Computed values

| Formula | Space group | System | Theory | Remark | Result | measured |
|---|---|---|---|---|---|---|
| Bi<sub>2</sub>Sb<sub>4</sub>SeTe<sub>8</sub> | P3m1 | shear strain of +4.5% between the [1-100] and [11-20] directions | DFT (LDA) | doubtful: the gap is so narrow that the bands may be crossed or inverted | calculated direct gap E<sub>g</sub>,dir 0.158 eV | - |
| C<sub>10</sub>H<sub>20</sub>MgO<sub>12</sub> | P-1 | at 1.5 GPa | HLE17 | - | calculated direct gap E<sub>g</sub>,dir 3.599 eV | - |
| ZrSe<sub>2</sub> | R3m | - | MVS | - | calculated direct gap E<sub>g</sub>,dir 1.191 eV | ZrSe2 (P-3m1): smallest direct gap = 1.61 eV |
| SrCa<sub>4</sub>O<sub>5</sub> | C2/m | - | hybrid DFT (HSE06) | - | calculated direct gap E<sub>g</sub>,dir 5.473 eV | - |
| Hg<sub>3</sub>Zn<sub>3</sub>Se<sub>4</sub>Te<sub>2</sub> | P3m1 | under uniaxial strain of -3% in the [0001] direction | HSEsol | - | calculated direct gap E<sub>g</sub>,dir 0.507 eV | - |
| Pb<sub>3</sub>SnS<sub>4</sub> | C2/c | under uniaxial strain of -1.5% in the [001] direction | hybrid DFT (HSE06) | - | calculated direct gap E<sub>g</sub>,dir 0.358 eV; strain energy per atom 1.255 meV per atom; σ<sub>uniaxial</sub> (tensile > 0) -1.019 GPa | - |
| C10H12N2S4 | P-1 | - | DD-r²SCANH | - | calculated direct gap E<sub>g</sub>,dir 5.219 eV | - |
| Bi<sub>2</sub>S<sub>3</sub> | P31c | +0.8% (0001) biaxial strain | GLLB-SC | - | calculated direct gap E<sub>g</sub>,dir 2.417 eV | Bi2S3 (Pnma): smallest direct gap = 1.7 eV (electrodeposited film) |
| Sr2TeSeV4O16 | C2/m | +1.5% uniaxial strain along [100], other dimensions held | hybrid DFT (HSE06) | - | calculated direct gap E<sub>g</sub>,dir 2.550 eV | - |
| Li<sub>2</sub>CdSiS<sub>2</sub>Se<sub>2</sub> | Cc | -1.5% (001) biaxial strain | hybrid DFT (HSE06) | - | calculated direct gap E<sub>g</sub>,dir 3.125 eV | - |
| C<sub>7</sub>H<sub>6</sub>Cl<sub>4</sub>N<sub>2</sub>O<sub>2</sub> | Cc | at 4 GPa | HSE06+D3 | - | calculated direct gap E<sub>g</sub>,dir 3.798 eV | - |
| Li<sub>2</sub>Ba<sub>2</sub>BiSb | Imma | +2% (001) biaxial strain | TPSS | - | calculated direct gap E<sub>g</sub>,dir 0.365 eV | - |
| Pb<sub>7</sub>S<sub>3</sub>SeTe<sub>3</sub> | R3m | -3% (10-10) biaxial strain | BEEF-vdW | doubtful: the gap is so narrow that the bands may be crossed or inverted | calculated direct gap E<sub>g</sub>,dir 0.288 eV | - |
| Cu2SiSe3 | Cc | +2.25% biaxial strain in the (010) plane | hybrid DFT (HSE06) | - | calculated direct gap E<sub>g</sub>,dir 1.286 eV | - |
| Li4AlGa3O8 | P1 | - | hybrid DFT (HSE06) | - | calculated direct gap E<sub>g</sub>,dir 5.481 eV | - |
| IrAsF6 | R-3 | - | LC-ωPBE | - | calculated direct gap E<sub>g</sub>,dir 9.437 eV | - |
| In<sub>5</sub>PAs<sub>4</sub> | Imm2 | +1.5% (100) biaxial strain | PBEsol0 | doubtful: the k-mesh, or the interpolation on it, may be too coarse | calculated direct gap E<sub>g</sub>,dir 0.831 eV | - |
| InLiO<sub>2</sub> | P6<sub>3</sub>/mmc | - | DFT (r2SCAN) | - | calculated direct gap E<sub>g</sub>,dir 2.429 eV | - |
| GaSeBr7 | Pc | +2% uniaxial strain along [100] | HSE06+D3(BJ) | - | calculated direct gap E<sub>g</sub>,dir 3.217 eV | - |
| RbAg2AuSe2 | C2/m | - | DFT (r2SCAN) | - | calculated direct gap E<sub>g</sub>,dir 2.188 eV | - |
| LiAg<sub>2</sub>TaSe<sub>4</sub> | P-42m | - | hybrid DFT (HSE06) | - | calculated direct gap E<sub>g</sub>,dir 2.545 eV; hole eff. mass (directional harmonic avg.) 0.699 m_0 | - |
| Pb<sub>3</sub>O<sub>4</sub> | P2<sub>1</sub>/c | - | hybrid DFT (HSE06) | - | calculated direct gap E<sub>g</sub>,dir 2.930 eV | - |
| AsTe<sub>2</sub> | C2/m | - | LC-ωPBE | doubtful: the k-points may have missed a band edge, or a crossing of bands | calculated direct gap E<sub>g</sub>,dir 6.082 eV | - |
| C<sub>18</sub>H<sub>8</sub>Se<sub>4</sub> | P2<sub>1</sub>/c | in the C<sub>18</sub>H<sub>8</sub>S<sub>4</sub> lattice | DSH | - | calculated direct gap E<sub>g</sub>,dir 3.062 eV | - |